Simulation summary

r2SCAN meta-GGA gives FeBaF4 [Cmc21, No. 36] a formation energy of -3.29 eV/atom.

DFT (PBE) gives H6Si2O [Imm2, No. 44] a volume of 19.9 Å³/atom. Experimentally, H6Si2O (P212121) has a volume of 13.08 Å³/atom (diffraction).